First-principles data

trigonal lanthanum copper selenide (LaCu3Se3) (P-31m); r²SCAN; G 21 GPa; elastic modulus (E) 57 GPa
tetragonal AgCuHgGeTe4(213) slab (I-4); r²SCAN; E_surf 0.33 J/m²
Co4Pd5 (I4/mmm), (211) surface; r²SCAN; workfunction 4.54 eV
orthorhombic calcium yttrium platinum phosphide (CaY15Pt16P16) (Fmm2); r²SCAN; G 53 GPa; elastic modulus (E) 140 GPa
hexagonal U2Co3Al intermetallic (P6_3/mmc); r²SCAN; E_form -0.21 eV per atom
orthorhombic barium tungsten oxide (BaW2O6) (Cmcm), (110) face; r²SCAN; workfunction 2.39 eV
RuSe2 (Pnnm), interstitial H; the study of a defect (r2SCAN, against HSE06's band edges); energy of formation of the defect with the Fermi energy at the gap centre, in the growth limit that favours it 1.79 eV
trigonal barium iron niobium oxide (Ba3FeNb2O9) (P-3m1), (10-10) face; r²SCAN; E_surf 1.06 J/m²
LiBC4N4 (P-43m), start: r²SCAN; GW (G₀W₀@r2SCAN); computed band-gap energy 10.78 eV
CaNi4O8 (R-3m); r2SCAN+U+rVV10; magnetic moment per atom 0.00 μB/atom
monoclinic silver cadmium gallium telluride (AgCdGaTe3) (Cm); r2SCAN+rVV10; volume 31.7 A^3/atom
triclinic CuV2O6 (copper metavanadate) (P-1), (101) face; r2SCAN+U; E_surf 0.46 J/m²
orthorhombic SrCaPb intermetallic (Pnma); HSE; computed smallest direct gap 0.58 eV
rhombohedral scandium tin oxide (ScSnO2) (R-3m); r2SCAN+rVV10; E_form -2.70 eV per atom
monoclinic BiAl15As16S48 (Cm); optB86b-vdW; magnetic moment per atom 0.00 μB/atom
ScGe (Cmcm); r2SCAN+rVV10; bulk modulus K 100 GPa
cubic cobalt zinc germanide (Co2ZnGe) (Fm-3m), (110) face; r²SCAN; E_surf 1.49 J/m²
Cs8Au8OsI15Br8 (Cm); r2SCAN+rVV10; G 5 GPa; elastic modulus (E) 14 GPa
tetragonal Hf2Sb2H (P-4m2); r²SCAN; E_form -0.50 eV per atom
monoclinic hafnium titanium nitride (HfTi2N2) (C2/m), neutral V_N; r²SCAN; total magnetic moment change ΔM upon vacancy formation 0.00 μ_B
tetragonal Cs2NbSCl5 (I4mm); r2SCAN+rVV10; magnetic moment per atom 0.00 μB/atom
CaAl2Si2 (I4/mmm), (001) surface; r²SCAN; E_surf 0.49 J/m²
orthorhombic lanthanum bismuth telluride (La3Bi2Te) (Immm), (105) face; r2SCAN+rVV10; workfunction 3.13 eV
cubic Pd7Cu intermetallic (Fm-3m); GGA-PBEsol; volume 14.2 A^3/atom
defect chalcopyrite HgIn2Te4 (I-4); HSE; computed band-gap energy 1.31 eV; vs observed: band gap 0.86 eV
TiTaSi (Fmmm); r²SCAN; volume 15.7 A^3/atom
orthorhombic NaNbO3 (sodium niobate) (Pmc2_1); r²SCAN; volume 11.9 A^3/atom; vs observed: volume 12.28 Å³/atom (diffraction)
rhombohedral titanium tantalum niobium carbide (Ti2Ta2NbC5) (R3m); r²SCAN; volume 10.8 A^3/atom
half-Heusler YPdSb(100) slab (F-43m); r²SCAN; E_surf 1.11 J/m²
Sc2MgN (P63/mmc), (10-10) surface; LDA; workfunction 3.42 eV
monoclinic calcium gallium nitride (Ca3Ga2N4) (C2/c), (101) face; r²SCAN; E_surf 1.05 J/m²
rock-salt indium phosphide (Fm-3m); r²SCAN; magnetic moment per atom 0.00 μB/atom